DFT results

clausthalite (PbSe) by PET-OMat-S (machine-learned potential) => Hill-averaged shear modulus G<sub>H</sub> 22.47 GPa, E<sub>Hill</sub> 57.32 GPa, elastic stiffness constant C<sub>11</sub> 105.9 GPa, elastic stiffness constant C<sub>12</sub> 10.79 GPa, elastic stiffness constant C<sub>44</sub> 12.88 GPa, ν<sub>VRH</sub> 0.275 [experiment: shear modulus 25.9 GPa (clausthalite), Young's modulus 64.8 GPa, C11 124 GPa (cubic), C12 19.8 GPa (rock salt, 195.8 K), C44 16 GPa (cubic), Poisson's ratio 0.291 (isotropic average of measured elastic constants)]
Cd<sub>3</sub>O<sub>8</sub>Pb<sub>5</sub> (space group Imm2) by PBE+D3(BJ) => ρ 8.177 g cm⁻³, mean NN distance 2.273 Å, lattice parameter a 5.908 Å, unit-cell parameter b 5.955 Å, lattice parameter c 17.33 Å, ⟨d<sub>NN</sub>⟩ (Pb site, 4-fold coordination) 2.362 Å
LaNaO<sub>6</sub>Ti<sub>2</sub> (space group I-42m), -1.2% isotropic strain within the (001) plane by GGA-PBEsol => out-of-plane strain normal to (001) 0.875 %
L11 AgSbTe<sub>2</sub> by PET-OMat-S (machine-learned potential) => formation energy per atom -0.09 eV per atom [experiment: AgSbTe2 (Fm-3m): formation enthalpy -44.5 kJ/mol, or -0.115 eV/atom (298 K, EMF)]
Fe6PtNi (space group P-6m2) by GGA-PBEsol => net magnetization 0.77 μB/atom
GaLiO<sub>2</sub> (space group Imma) by MACE-MPA-0 (machine-learned potential) => E − E(R-3m ordering) 95.23 meV atom⁻¹
GeSSe, sheet by r2SCAN+rVV10 (remark: doubtful: it includes the strain energy of another functional's geometry) => formation energy per atom -0.17 eV per atom
ordered Ta<sub>1.5</sub>Nb<sub>1.5</sub>Sn (space group R32), lattice fixed to that of Ta<sub>3</sub>Nb<sub>3</sub>Ge<sub>2</sub> by GGA-PBEsol => electronic density of states near the Fermi level (within about 0.2 eV) 1.238 states/eV per atom
CuIn<sub>4</sub> (space group I4/mmm), [001] axis strained uniaxially by +3% by PET-MAD-S 1.6 (machine-learned potential) (remark: doubtful: it relaxed to a cell whose proportions differ from the given one's by over 8%) => average volume per atom 22.5 Å³ per atom
O<sub>4</sub>SiZn<sub>2</sub> (space group Pbam) by rigid-ion Morse (force field) => average volume per atom 9.2 Å³ per atom [experiment: O4SiZn2 (R-3): volume 12.46 Å³/atom (diffraction)]
HgS<sub>2</sub>Se<sub>2</sub>Zn<sub>3</sub> (space group P3m1) by r2SCAN+D3(BJ) => average volume per atom 22.3 Å³ per atom
Al<sub>3</sub>As<sub>2</sub>P (space group P6<sub>3</sub>mc) by GGA-PBEsol => m<sub>e</sub>* 0.38 mₑ
GeBi2Te4, sheet, -0.5% biaxial strain in its plane by HSE (remark: doubtful) => EA 3.98 eV
CuO<sub>2</sub>Zn (space group P3m1) by LDA => electronic density of states near the Fermi level (within about 0.4 eV) 0.648 states/eV per atom, maximum atom-resolved spin moment 0.000 μ_B
SiGe5P8 (space group Pm), at 2 GPa by r²SCAN => lattice parameter a 9.720 Å, unit-cell parameter b 3.717 Å, lattice parameter c 9.778 Å, ρ 3.437 g cm⁻³, mean NN distance 2.280 Å, shortest center-to-vertex distance in the Si coordination polyhedron 2.192 Å
Mg<sub>3</sub>Sc (space group Pm-3m) by GGA-PBEsol => bulk modulus B 45 GPa
AlAs<sub>2</sub>Ga<sub>2</sub>Sb (space group I-4m2) by GGA-PBEsol => theoretical energy gap 0.26 eV
wurtzite ZnSe (space group P63mc), +2% biaxial strain in the (0001) plane by vdW-DF-cx => average volume per atom 23.9 Å³ per atom [experiment: unstrained ZnSe (P63mc): volume 22.39 Å³/atom (diffraction)]
B<sub>4</sub>MnV (space group Pmmm) by GGA-PBE => average volume per atom 7.7 Å³ per atom
La2Lu2N3F3 (space group Pm), +2% biaxial strain in the (001) plane by r²SCAN (remark: doubtful) => m<sub>h</sub>* (harmonic average over directions) 1.205 mₑ
MnPS4 (space group C2/m) by HSE => net magnetization 0.67 μB/atom
IrNi<sub>2</sub>PtSi<sub>4</sub> (space group Pm), [001] axis strained uniaxially by +1% by GGA-PBEsol => average volume per atom 13.3 Å³ per atom
Br<sub>3</sub>CsSr (space group P1) by GLLB-SC => theoretical direct band gap 8.207 eV
Pb<sub>2</sub>Se<sub>2</sub>TeZn (space group Immm) by GGA-PBEsol => ρ 8.067 g cm⁻³, mean NN distance 2.868 Å, lattice parameter a 4.146 Å, unit-cell parameter b 5.981 Å, lattice parameter c 12.71 Å, ⟨d<sub>NN</sub>⟩ (Pb site, 6-fold coordination) 3.081 Å